At the PBEsol+D3(BJ) level, GaAl₂P₃ (space group C222₁) shows a volume per atom of 19.9 Å³/atom.
At the DFT (r2SCAN) level, Mn₂NiPt₉ (space group P-3m1) shows a volume per atom of 14.8 Å³/atom.
According to DFT (PBEsol), V₂TiSiC₄ (space group P3m1) (uniaxially strained by +1.5% along [0001]) has a volume per atom of 11.4 Å³/atom.
According to hybrid DFT (HSE06), Bi2O2Se (space group I4/mmm) (at 10 GPa) has a volume per atom of 16.8 Å³/atom. In experiments on Bi2O2Se (I4/mmm) at ambient pressure, the volume is 18.49 Å³/atom (diffraction).
According to EAM (force field), PtAu₅ (space group C2/m) has a volume per atom of 17.8 Å³/atom.
According to DFT (r2SCAN), InScCu₄ (space group F-43m) has a volume per atom of 14.4 Å³/atom.
At the DFT (PBEsol) level, KAcPb2Se4 (space group I4/mmm) shows a volume per atom of 30.1 Å³/atom.
At the rVV10 level, PdSeO₃ (space group P2₁/m) (-1.6% equibiaxial strain in (001)) shows a volume per atom of 15.3 Å³/atom. In experiments on unstrained PdSeO3 (P21/m), the volume is 15.14 Å³/atom (193 K, diffraction).